[r2SCAN] tetragonal CoPtFe3Mn3 [P4mm]: average volume per atom = 13.4 Å^3/atom
[WC] monoclinic Cd2Pb4TeSSe4 [C2]: average volume per atom = 27.1 Å^3/atom
[SOGGA] tetragonal In2AuTi [P4/mmm]: average volume per atom = 18.5 Å^3/atom
[PBEsol] Sr6S5Se [C2/m]: average volume per atom = 27.1 Å^3/atom
[PBEsol] InAl3PSb3 [Pm]: average volume per atom = 28.1 Å^3/atom
[r2SCAN] hexagonal Ir (iridium) [P63/mmc]: average volume per atom = 14.2 Å^3/atom [measured: Ir (Fm-3m): volume = 14.15 Å³/atom (diffraction)]
[r2SCAN] monoclinic Ir4Zr4Si3Ge [Pm]: average volume per atom = 16.2 Å^3/atom
[r2SCAN] monoclinic HgCu2SiS3Se [Cm]: average volume per atom = 20.0 Å^3/atom
[PBEsol] tetragonal ordered Ga0.4Al0.6N [I4/mmm]: average volume per atom = 8.7 Å^3/atom
[PBEsol] rhombohedral Ru5Cr8 [R-3m]: average volume per atom = 12.2 Å^3/atom
[HSE06] orthorhombic Al3Co5Fe4 [Imm2] (remark: doubtful): average volume per atom = 11.9 Å^3/atom
[HSE06] orthorhombic Cu2CdGeSe4 (copper cadmium germanium selenide) [Pmn21]: average volume per atom = 23.4 Å^3/atom
[r2SCAN+D3(BJ)] orthorhombic ReMoSe4 [Pmmn]: average volume per atom = 20.3 Å^3/atom
[MACE-MPA-0 (machine-learned potential)] hexagonal InFe3 [P63/mmc]: average volume per atom = 14.3 Å^3/atom
[HSE06] CsBaTeF [P4/nmm]: average volume per atom = 34.5 Å^3/atom
[PET-OMAD-S (machine-learned potential)] orthorhombic ZnZrHf2P [Cmc21]: average volume per atom = 18.9 Å^3/atom